LDA run on trigonal Ga2Ge2Te5 (P-3m1, No. 164) (remark: doubtful: it includes the strain energy of another functional's geometry) finished: ΔH_f = -0.1 eV per atom
MACE-MPA-0 (machine-learned potential) run on tetragonal Si8TaW3 (I4/mmm, No. 139), under uniaxial strain of +3% in the [001] direction finished: E_strained − E_unstrained = 21.56 meV atom⁻¹, tension-positive uniaxial stress = 16.33 GPa
r2SCAN run on Ti3Mo3Si4 (Amm2), on the lattice of Ti3Mo3Ga4 finished: electronic DOS in a window of about ±0.2 eV centered on the Fermi energy = 0.723 states/eV per atom
PET-OMAD-S (machine-learned potential) run on orthorhombic C2Ge2PbSi3 (Cmm2, No. 35) finished: ΔH_f = 0.4 eV per atom
r2SCAN run on copper(II) chloride, free-standing 2D crystal (remark: doubtful) finished: net magnetization = 0.3 μB/atom
Stillinger-Weber (force field) run on WMoS4, sheet, +1% biaxial strain in its plane finished: lowest optical phonon frequency at Γ (imaginary shown as negative) = 140.7 cm⁻¹
PBEsol run on orthorhombic Mn3Sn2V3 (Amm2, No. 38), biaxially strained by +1.6% in the (001) plane, cell otherwise fixed finished: avg. NN distance r_NN = 2.414 Å, minimum first-shell distance around Mn = 2.285 Å, distance from Mn to its farthest first-shell neighbor = 2.871 Å
LDA (VWN) run on LaThRu6B4 (P6/mmm), -3% biaxial strain in the (10-10) plane finished: electronic DOS in a window of about ±0.4 eV centered on the Fermi energy = 0.709 states/eV per atom
LDA run on monoclinic ordered Sc0.25In0.75N (Cm, No. 8) finished: ⟨d_NN⟩ (Sc site, 4-fold coordination) = 2.084 Å
PET-OMAD-S (machine-learned potential) run on ZrTiSe4 (P-4m2) finished: volume per atom = 22 Å³ per atom [measured: ZrTiSe4 (P2/m): volume 23.13 Å³/atom (diffraction)]
PBE run on rhombohedral ordered Na0.5Li0.5TaO3 (R32, No. 155), under uniaxial strain of +4.5% in the [1-100] direction finished: volume per atom = 12 Å³ per atom
PET-OMAD-S (machine-learned potential) run on Nb2C (Pnma), +0.75% biaxial strain in the (001) plane finished: volume per atom = 14 Å³ per atom